r2SCAN+rVV10 predicts that orthorhombic ordered Sn₀.₅Ge₀.₅Se (space group Pmc2₁) (remark: without LO-TO splitting) has a highest Γ-point phonon frequency of 223 1/cm.
Tersoff (force field) gives rhombohedral ordered Si₀.₅Ge₀.₅ (space group R3m) (remark: without LO-TO splitting) a highest Γ-point phonon frequency of 494 1/cm. In experiments on Si0.5Ge0.5 (diamond-type random alloy, Fd-3m), the highest zone-centre phonon is 490 cm⁻¹ (film, 300 K, Raman scattering).
PBEsol gives tetragonal SrC2 (space group I4/mmm) (remark: without LO-TO splitting) a highest Γ-point phonon frequency of 1875 1/cm. When it is measured, the highest zone-centre phonon is 1847 cm⁻¹ (powder, Raman).
PBEsol gives rhombohedral ordered MnS₀.₅Se₀.₅ (space group R3̄m) (remark: without LO-TO splitting) a highest Γ-point phonon frequency of 252 1/cm.
PBE gives luzonite-type In₀.₂₅Ga₀.₇₅N (remark: without LO-TO splitting) a highest Γ-point phonon frequency of 631 1/cm.
r²SCAN predicts that AuZr2 (space group I4/mmm) (remark: without LO-TO splitting) has a highest Γ-point phonon frequency of 217 1/cm.
LDA gives a sheet of Ga2SeTe2 (remark: without LO-TO splitting) a highest Γ-point phonon frequency of 226 1/cm.
SevenNet-0 (machine-learned potential) gives NaLaHf2O6 (space group Amm2) (remark: without LO-TO splitting) a highest Γ-point phonon frequency of 761 1/cm.
PET-OMat-S (machine-learned potential) predicts that Cu7Co (space group Pmmm) (remark: without LO-TO splitting) has a highest Γ-point phonon frequency of 253 1/cm.
PBEsol predicts that cubic Fe₃Pd (space group Fm3̄m) (remark: without LO-TO splitting) has a highest Γ-point phonon frequency of 231 1/cm.
PET-OMat-S (machine-learned potential) gives trigonal AlCoSeTe (space group P3m1) (remark: without LO-TO splitting) a highest Γ-point phonon frequency of 264 1/cm.
PET-OMAD-S (machine-learned potential) gives trigonal N₃W₂Zr (space group P3m1) (remark: without LO-TO splitting) a highest Γ-point phonon frequency of 678 1/cm.